Within HSE06+D3, C4H10N2O4 (space group P2_12_12_1) is found to have a theoretical band gap of 6.62 eV. When C4H10N2O4 (P212121) is measured, the optical gap is 5.1 eV (single crystal, UV-vis absorbance and diffuse reflectance edge). MnP-type PdSi (space group Pnma) (+1.5% uniaxial strain along [010]) was studied in PBEsol+DMFT, where its theoretical band gap equals 0.00 eV. Experimentally, unstrained PdSi (B31, Pnma) has a band gap of 0 eV (a metal, no gap). K3SeF (space group Pm-3m) (constrained to the K3TeF lattice) was studied in HSE06@PBE, where its theoretical smallest direct gap equals 2.866 eV. Within OFR2, AuCu2Te6 (space group P-31m) is found to have a density of states within about 0.2 eV of the Fermi level of 0.498 states/eV per atom. Within r²SCAN+SOC, Pd2SmLiP2 (space group P-3m1) is found to have a net moment of 0.91 μB per atom. Within PBEsol, PtCo6Ge4 (space group P3m1) (biaxially strained by +1.5% in the (0001) plane) is found to have a density of states within about 0.4 eV of the Fermi level of 1.093 states/eV per atom, a spin polarisation near the Fermi level of -37.37 %, a largest spin moment on one atom of 1.399 μB, an energy relative to the unstrained cell of 5.209 meV/atom and a mean in-plane stress, positive in tension of 4.429 GPa. In2Al2NAs3 (space group Pmm2) (-2% uniaxial strain along [001]) was studied in PBEsol, where its density of states within about 0.2 eV of the Fermi level equals 0.028 states/eV per atom, its energy relative to the unstrained cell equals 1.340 meV/atom and its uniaxial stress, positive in tension equals -0.964 GPa. C3H5NS2 (space group P-1) was studied in rVV10, where its mean electron mass equals 3.11 electron masses. Sn2Mg2PAs3 (space group Cc) was studied in r²SCAN, where its density equals 4.168 g/cm³, its mean distance to the nearest neighbour equals 2.560 Å, its lattice constant a equals 11.89 Å, its lattice constant b equals 8.520 Å, its lattice constant c equals 8.523 Å and its β of the conventional cell equals 90.17 °. CuScSSe (space group C2/m) was studied in PET-OMAD-S (machine-learned potential), where its energy of formation equals -1.25 eV per atom. Within r²SCAN, Pd2B (space group Pnnm) is found to have a lattice constant a of 4.719 Å, a lattice constant b of 5.134 Å, a lattice constant c of 3.154 Å, a density of 9.721 g/cm³, a mean distance to the nearest neighbour of 2.112 Å and a shortest distance from B to its first shell of neighbours of 2.112 Å. Experiment gives Pd2B (Pnnm) a = 4.692, b = 5.127, c = 3.11 Å (diffraction, on the paper's own axes) and a density of 9.93 g/cm³ (orthorhombic, theoretical density from lattice). Within HISS, SnCo4U (space group F-43m) (uniaxial strain ∥ [111]: +1.5%, transverse dimensions constant) is found to have a theoretical band gap of 0.00 eV. Within HISS, SnZn2SiO6 (space group R3) is found to have a bulk modulus of 253 GPa. Within SevenNet-l3i5 (machine-learned potential), Au3Mn (space group Pm-3m) (remark: not the ground state) is found to have a bulk modulus of 130 GPa. Within r²SCAN, AlNiTi6 (space group Pm-3) is found to have a density of 4.931 g/cm³, a mean distance to the nearest neighbour of 2.510 Å, a lattice constant a of 5.008 Å and a mean distance from the Ti site to its 14 nearest neighbours of 2.910 Å. AgRu2Co (space group P4/mmm) was studied in LDA, where its density of states within about 0.2 eV of the Fermi level equals 1.328 states/eV per atom, its mean Fermi velocity equals 3.056 10⁵ m/s, its spin polarisation near the Fermi level equals -16.26 % and its largest spin moment on one atom equals 0.627 μB.